Janus SnSSe, +2.4% equibiaxial strain in (0001), other strain components zero; HSE06@PBE; calculated Eg (direct): 1.505 eV
Be2ZnCdO4 in Pm, -1.5% uniaxial strain along [100], other dimensions held; PBEsol; calculated Eg (direct): 1.485 eV
Si2CO6 in C2; r2SCAN; calculated Eg (direct): 6.825 eV
AlIn3P4 in P-43m; PBE0; calculated Eg (direct): 2.876 eV; vs expt.: AlIn3P4 (alloy, P63mc): band gap = 2.05 eV (nanostructure, 300 K, cathodoluminescence)
GaAlN2 in P3m1; mBJ; calculated Eg (direct): 3.981 eV
hexagonal InCsO₂ in P6₃/mmc, 4 GPa; HSE06@PBE; calculated Eg (direct): 3.809 eV
monoclinic GaAlO3 in C2/m, -3% biaxial strain in the (001) plane, other dimensions held; GLLB-SC; calculated Eg (direct): 6.944 eV; vs expt.: GaAlO3 (alloy, R-3c): band gap = 6.45 eV (film, XPS energy-loss onset)
InAl3N4 in C2/m; PBEsol; calculated Eg (direct): 1.864 eV
hexagonal ordered In₀.₂₅Ga₀.₇₅N in P6₃mc, [11̄00], [0001] shear strain component = +2.25%; r2SCAN; calculated Eg (direct): 1.505 eV; vs expt.: In0.25Ga0.75N (alloy, wurtzite, P63mc): band gap = 2.71 eV (film, spectroscopic ellipsometry)
tetragonal RbGeBr₂I in P4/mmm; HSE06; calculated Eg (direct): 0.783 eV
orthorhombic InSc₂N₃ in Immm; HSE06; calculated Eg (direct): 2.889 eV
rhombohedral TiBaO₃; WC; calculated Eg (direct): 2.557 eV; vs expt.: TiBaO3 (tetragonal, P4mm): smallest direct gap = 3.13 eV (single crystal, 298 K, from k^2 extrapolation, optical absorption edge)
orthorhombic OsTeSe in Pmn2₁, lattice parameters set to FeTeSe values; HSE06; calculated Eg (direct): 1.825 eV
monoclinic ordered In₀.₅Ga₀.₂₅Al₀.₂₅As in Pm; HSE06; calculated Eg (direct): 0.661 eV
h-MgO in P6₃/mmc; mBJ; calculated Eg (direct): 5.510 eV; vs expt.: MgO (rocksalt, Fm-3m): band gap = 7.5 eV (approximate value)
trigonal HfSSe in P3m1; HSE06; calculated Eg (direct): 1.782 eV